First-principles data

| crystal | symmetry | case | functional | result | measured |
|---|---|---|---|---|---|
| Cd₃ZnSe₃Te | #6 | - | r²SCAN | unit cell dimension a 7.079 Å; lattice parameter b 4.335 Å; lattice constant c 7.494 Å | - |
| YAlGeO₅ | #55 | substitutional In impurity at the Ge site (In_{Ge}), substitution level 1/4 | r²SCAN | unit cell dimension a 7.317 Å; lattice parameter b 8.425 Å; lattice constant c 5.665 Å; average bond length at the dopant site (5 nearest neighbors) 2.052 Å; relative change in mean atomic volume 3.114 % | - |
| ferroelectric LiTaO₃ | #161 | substitutional Cu impurity at the Li site (Cu_{Li}), substitution level 1/14 | r²SCAN | unit cell dimension a 5.145 Å; lattice constant c 13.82 Å; average bond length at the dopant site (6 nearest neighbors) 2.396 Å; relative change in mean atomic volume 0.456 % | - |
| ScInS₃ | #9 | substitutional P impurity at the S site (P_{S}) (next to 2 In and 1 Sc), substitution level 1/18 | r²SCAN+D3(BJ) | unit cell dimension a 3.873 Å; lattice parameter b 19.01 Å; lattice constant c 6.314 Å; average bond length at the dopant site (3 nearest neighbors) 2.670 Å; relative change in mean atomic volume 0.032 % | - |
| Zr₂Ta₃C₅ | #12 | substitutional Ge impurity at the C site (Ge_{C}) (site 3 of 3), substitution level 1/15 | r²SCAN | unit cell dimension a 5.648 Å; lattice parameter b 3.261 Å; lattice constant c 13.44 Å; average bond length at the dopant site (6 nearest neighbors) 2.489 Å; relative change in mean atomic volume 3.878 % | - |
| Hf6PtIn2 | P-62m | - | r²SCAN | unit cell dimension a 8.068 Å; lattice constant c 3.416 Å | - |
| BaYZn₂Ge₂ | #194 | substitutional Al impurity at the Zn site (Al_{Zn}), substitution level 1/12 | r²SCAN | unit cell dimension a 4.252 Å; lattice constant c 18.17 Å; average bond length at the dopant site (3 nearest neighbors) 2.483 Å; relative change in mean atomic volume 0.314 % | - |
| Li₂SO₄ | #63 | - | r²SCAN | unit cell dimension a 5.485 Å; lattice parameter b 8.122 Å; lattice constant c 6.100 Å | - |
| SnSbAs₂ | #160 | substitutional Pb impurity at the Sn site (Pb_{Sn}), substitution level 1/7 | r²SCAN+rVV10 | unit cell dimension a 3.961 Å; lattice constant c 22.66 Å; average bond length at the dopant site (3 nearest neighbors) 2.836 Å; relative change in mean atomic volume -0.161 % | - |
| SnPt₇Al₄ | #8 | middle impurity pair | r²SCAN | unit cell dimension a 10.97 Å; lattice parameter b 8.004 Å; lattice constant c 9.908 Å; shortest Sn–Sn distance 3.808 Å | - |
| CoAg₂Cu | #156 | substitutional Cd impurity at the Cu site (Cd_{Cu}) (next to 3 Ag, 3 Co and 6 Cu), 8.33% Cd substitution | r²SCAN | unit cell dimension a 2.753 Å; lattice constant c 26.67 Å; relative change in mean atomic volume 1.336 % | - |
| SrP₂ | #14 | - | GGA-PBEsol | unit cell dimension a 6.059 Å; lattice parameter b 11.72 Å; lattice constant c 7.371 Å; density ρ 3.543 g/cm^3; average nearest-neighbor distance 2.479 Å; conventional unit-cell parameter β 126.5 ° | a = 6.12, b = 11.818, c = 7.441 Å (on the paper's own axes) |
| Y₆RuI₁₀ | #2 | - | r²SCAN | unit cell dimension a 7.717 Å; lattice parameter b 9.599 Å; lattice constant c 9.718 Å | - |
| In₆GaP₆Sb | #8 | - | r²SCAN | unit cell dimension a 7.261 Å; lattice parameter b 4.192 Å; lattice constant c 24.22 Å | - |
| La3Ir7Rh2 | C2/m | - | r²SCAN | unit cell dimension a 9.283 Å; lattice parameter b 5.358 Å; lattice constant c 9.391 Å | - |
| Cu2ZnSnS4 | I-4 | Si substituting for S, 1 in 16 | r²SCAN | unit cell dimension a 5.405 Å; lattice constant c 10.91 Å; average bond length at the dopant site (4 nearest neighbors) 2.386 Å; relative change in mean atomic volume 0.507 % | - |
| Ta₄AlGe | #97 | substitutional As impurity at the Ge site (As_{Ge}), substitution level 1/4 | r²SCAN | unit cell dimension a 6.278 Å; lattice constant c 5.122 Å; average bond length at the dopant site (10 nearest neighbors) 2.665 Å; relative change in mean atomic volume -0.112 % | - |
| Y₄Rh | #122 | - | GGA-PBEsol | unit cell dimension a 8.485 Å; lattice constant c 7.922 Å | - |
| MnS₂ | - | atomically thin sheet | r²SCAN | unit cell dimension a 3.365 Å; thickness d from the bottommost to the topmost atom 2.612 Å | - |
| TiMo₂S₆ | #8 | - | r²SCAN+D3(BJ) | unit cell dimension a 12.21 Å; lattice parameter b 3.214 Å; lattice constant c 9.577 Å; density ρ 4.408 g/cm^3; average nearest-neighbor distance 2.394 Å; conventional unit-cell parameter β 120.0 ° | - |
| UScS₃ | #63 | substitutional As impurity at the S site (As_{S}) (site 1 of 2), 8.33% As substitution | GGA-PBEsol | unit cell dimension a 3.671 Å; lattice parameter b 12.04 Å; lattice constant c 8.961 Å; average bond length at the dopant site (4 nearest neighbors) 2.731 Å; relative change in mean atomic volume 0.917 % | - |
| W₂SeTe₃ | - | substitutional As impurity at the Te site (As_{Te}) (site 1 of 3) in a sheet, substitution level 1/18 | r²SCAN | unit cell dimension a 3.485 Å; lattice parameter b 6.039 Å; thickness d from the bottommost to the topmost atom 3.727 Å; average bond length at the dopant site (3 nearest neighbors) 2.563 Å; relative change in area per atom -0.548 % | - |
| Cs₃Bi₂Cl₉ | #150 | - | GGA-PBEsol | unit cell dimension a 7.616 Å; lattice constant c 9.414 Å | - |
| Pt₇Cu | #225 | substitutional Co impurity at the Pt site (Co_{Pt}) (next to 12 Pt), substitution level 1/28 | r²SCAN | unit cell dimension a 7.786 Å; average bond length at the dopant site (12 nearest neighbors) 2.713 Å; relative change in mean atomic volume -0.730 % | - |
| Mg5RhAg | P4/mmm | Pb substituting for Ag, 1 in 4 | r²SCAN | unit cell dimension a 4.532 Å; lattice constant c 6.820 Å; average bond length at the dopant site (12 nearest neighbors) 3.121 Å; relative change in mean atomic volume 1.895 % | - |
| TiSnSe₄ | #13 | - | r²SCAN+D3(BJ) | unit cell dimension a 6.136 Å; lattice parameter b 7.494 Å; lattice constant c 6.389 Å; conventional unit-cell parameter β 90.74 ° | - |
| ScTaGa | P4/nmm | - | r²SCAN | unit cell dimension a 3.926 Å; lattice constant c 7.527 Å | - |
| MgCd₅S₂Te₄ | #156 | - | r²SCAN | unit cell dimension a 4.468 Å; lattice constant c 21.84 Å | - |
| Ag₁₁AuAlSn₃ | #123 | - | r²SCAN | unit cell dimension a 4.159 Å; lattice constant c 16.90 Å | - |
| Ca₃Au₄Ge₂ | #12 | - | r²SCAN | unit cell dimension a 10.68 Å; lattice parameter b 4.551 Å; lattice constant c 8.756 Å; density ρ 8.922 g/cm^3; average nearest-neighbor distance 2.747 Å; conventional unit-cell parameter β 112.8 ° | - |
| Ga₄AlP₂As₃ | #1 | - | r²SCAN | unit cell dimension a 3.949 Å; lattice parameter b 5.578 Å; lattice constant c 10.44 Å | - |
| Cd₅STe₄ | #8 | substitutional Sb impurity at the Te site (Sb_{Te}) (site 2 of 2), substitution level 1/12 | r²SCAN | unit cell dimension a 7.836 Å; lattice parameter b 22.73 Å; lattice constant c 4.522 Å; average bond length at the dopant site (4 nearest neighbors) 2.763 Å; relative change in mean atomic volume -0.195 % | - |